Computed values

We ran DFT-PBE on DyRuSi [Pnma] (remark: 4f moments left out) and found that its net magnetic moment is 0.00 μB per atom.
We ran r2SCAN+D4 on MoTeS [P2$_1$/m, No. 11] (species: Te, start: crystal) (remark: the crystal is unstable) and found that its energy to give off solid Te is 0.19 eV per Te atom.
We ran r2SCAN+rVV10 on CrSnF8 [Cmmm] and found that its formation energy is -2.67 eV per atom.
We ran r2SCAN+rVV10 on RbK2Br3 [I4/m] and found that its volume is 39.7 Å³ per atom.
We ran r2SCAN+rVV10 on TiTa2Tc [F-43m] and found that its net magnetic moment is 0.00 μB per atom.
Experimentally, Mn3Si (Fm-3m) has a volume of 11.67 Å³/atom (diffraction). When Mn$_3$Si [P6$_3$/mmc, No. 194] is calculated with DFT-PBE, the volume is 11.5 Å³ per atom.
Experiment gives RbBF4 (Pnma) a formation enthalpy of -1880 kJ/mol, or -3.247 eV/atom. When RbBF4 [Pnma] is calculated with DFT (r2SCAN), the formation energy is -3.25 eV per atom.
When PtScAs [F-43m, No. 216] (NSP calculation) is calculated with DFT (r2SCAN), the formation energy is -1.25 eV per atom.
When LiVF3 [Fddd] is calculated with the learned potential PET-OMATPES, the height above the crystal of the lowest other structure found, in a learned potential at its own relaxed structures is -31 meV per atom.
When Fe$_2$MnLi$_2$O$_5$ [P1, No. 1] is calculated with hybrid DFT (HSE06), the calculated least direct gap is 3.11 eV.
When AuLi$_2$NaO$_2$ [Ibam, No. 72] is calculated with HSE06+D3, the volume is 10.9 Å³ per atom.
When CdAg$_4$Ca$_4$ [I4/mmm, No. 139] is calculated with DFT (r2SCAN), the formation energy is -0.29 eV per atom.
When SnCa$_4$O$_6$ [R-3c, No. 167] is calculated with r2SCAN+U, the formation energy is -2.89 eV per atom.
When Al$_3$Co$_8$Fe$_5$ [Pm-3m, No. 221] is calculated with DFT (r2SCAN), the largest atomic moment is 3.03 μB, the magnetisation is 1.60 T, the size of the spin polarisation at Fermi level is 100 % and the lead of parallel spins over the best other order is 122 meV per magnetic atom.
In experiments on BaS (Fm-3m), the formation enthalpy is -111.2 kcal/mol, or -2.411 eV/atom (291 K). When rock-salt BaS is calculated with DFT-PBE, the formation energy is -2.13 eV per atom.
We ran DFT (r2SCAN) on AlCa$_2$Cl$_7$ [C2, No. 5] and found that its density is 2.10 g/cm³ and its cohesive energy is 4.02 eV/atom.